Calculated properties

monoclinic Ga4AlAs3N2 (C2) (at 8 GPa) was studied in HLE17, where its calculated E_g^dir equals 1.139 eV.

Within LDA, orthorhombic In4AlP5 (Imm2) (on the lattice of In4AlAs5) is found to have a calculated E_g^dir of 0.193 eV. When Al0.2In0.8P (P63mc) is measured, the band gap is 1.8 eV (nanostructure, 300 K, broad cathodoluminescence peak assigned to the shell).